First-principles data

- Y4V3GaO12 (P-1, no. 2): MACE-MPA-0 (machine-learned potential) volume 12 Å³ per atom
- Fe7Pd (I4/mmm, no. 139): SevenNet-0 (machine-learned potential) shear modulus (Hill average) 35.10 GPa, Young's modulus (Hill average) 98.22 GPa, elastic constant C11 227.0 GPa, elastic constant C12 116.7 GPa, elastic constant C13 150.2 GPa, elastic constant C33 177.1 GPa
- CsPCl6 (F-43m, no. 216): r2SCAN electron effective mass 0.86 electron masses
- TiSOCl6 (P-1, no. 2), under an applied pressure of 2 GPa: rev-vdW-DF2 hole mass (harmonic mean over directions) 2.321 m_e
- La2MoO6 (I-42m, no. 121), under an applied pressure of 6 GPa: r2SCANh computed band gap 4.7 eV; vs observed: La2MoO6 (I-42m) at ambient pressure: band gap 3.65 eV (powder, absorption edge from reflection spectrum)
- ReFe2Si3 (Cmmm), on the lattice of MnFe2Si3: r2SCAN density of states within about 0.2 eV of the Fermi level 0.423 states/eV per atom, spin polarisation near the Fermi level -27.27 %, largest spin moment on one atom 1.946 μB
- C4N5S3 (P-1): r2SCAN+D3(BJ) lattice constant a 4.156 Å, lattice constant b 8.408 Å, lattice constant c 9.909 Å, density 2.193 g/cm³, mean distance to the nearest neighbour 1.427 Å, shortest distance from S to its first shell of neighbours 1.619 Å; vs observed: a = 4.446, b = 8.407, c = 9.671 Å (single crystal, 293 K, single-crystal X-ray diffraction, on the paper's own axes)
- BiTe (Fm-3m), -1.5% biaxial strain in the (001) plane: PBEsol+SOC computed band gap 0.0 eV